Calculated properties

* ordered PdNiSi0.5Ge1.5 (Pm): r²SCAN+rVV10 (remark: doubtful: it includes the strain energy of another functional's geometry) heat of formation -0.38 eV atom⁻¹
* LaTaO4 (P-4m2): r2SCAN electron band mass 0.85 m0
* NbMo2CrN4 (P2/m), (100) biaxial strain, ε = +3%: PBE lattice constant a 4.831 Å, cell length b 2.950 Å, c-axis length 5.755 Å, mass density 7.953 g/cc, mean nearest-neighbour distance 2.159 Å, shortest Cr–neighbor distance in the first coordination shell 2.140 Å
* AgIn (P4/mmm), (001) biaxial strain, ε_∥ = +3.6%, ε_⊥ = 0: revPBE+D3(BJ) density of states within about 0.2 eV of the Fermi energy 0.362 states/eV per atom, ⟨v_F⟩ 11.58 10⁵ m/s, E_strain 23.23 meV per atom, direction-averaged in-plane stress σ_ip (positive for tension) 4.731 GPa
* wurtzite GaN (P63mc): PET-MAD-S 1.6 (machine-learned potential) lowest ω_opt(Γ) (< 0 if imaginary) 141.7 cm⁻¹
* zincblende CdSe (F-43m), (111) biaxial strain, ε = -1.5%: PBE+D3(BJ) volume 28.2 Å³/atom; vs lab value: unstrained CdSe (P63mc): volume 28.05 Å³/atom (diffraction)
* Sb, nanosheet: MACE-MPA-0 (machine-learned potential) average in-plane Young's modulus of the sheet 26.34 N/m
* Ti6GaPb (P-6m2): PET-MAD-S 1.6 (machine-learned potential) volume 17.5 Å³/atom